Calculated properties

## YInS3 (P21/m)
r²SCAN results
volume: 27.8 Å³/atom

## Ag2CdSiSeS3 (Pc)
HSE06 results
volume: 23.4 Å³/atom

## Mo3Al2C (P4132)
r2SCAN+rVV10 results
volume: 13.3 Å³/atom

## Sm3AgN (Pm-3m)
r²SCAN results
volume: 23.6 Å³/atom

## Ta (P63/mmc), no spin
r²SCAN results
volume: 18.6 Å³/atom
experiment: Ta (P-421m): volume 18.41 Å³/atom (diffraction)

## BiIn2GaS6 (P21/m)
r2SCAN+rVV10 results
volume: 23.3 Å³/atom

## Ho4Mg3Ni2 (P2/m)
r²SCAN results
volume: 23.4 Å³/atom

## Co2SiO4 (Pnma)
r²SCAN results
volume: 10.4 Å³/atom
experiment: volume 10.54 Å³/atom (diffraction)

## Ca2CuZn2P3 (P63/mmc)
r2SCAN+rVV10 results
volume: 18.5 Å³/atom
experiment: volume 19.04 Å³/atom (diffraction)

## C15 LaNi2
r²SCAN results
volume: 16.3 Å³/atom
experiment: volume 16.56 Å³/atom (diffraction)

## Zn2GeSiAs4 (I-4)
HSE06 results
volume: 22.2 Å³/atom

## Pd5Ge2 (P4/mmm)
r²SCAN results
volume: 15.4 Å³/atom

## DySbTe2Se (R3m)
r2SCAN+rVV10 results
volume: 30.8 Å³/atom

## Y2NiBi4 (P-4m2)
r2SCAN+rVV10 results
volume: 26.7 Å³/atom

## NaGe3SbTe5 (R3m)
r2SCAN+rVV10 results
volume: 28.4 Å³/atom

## BiSb3Te3 (R-3m)
r2SCAN+D4 results
volume: 33.2 Å³/atom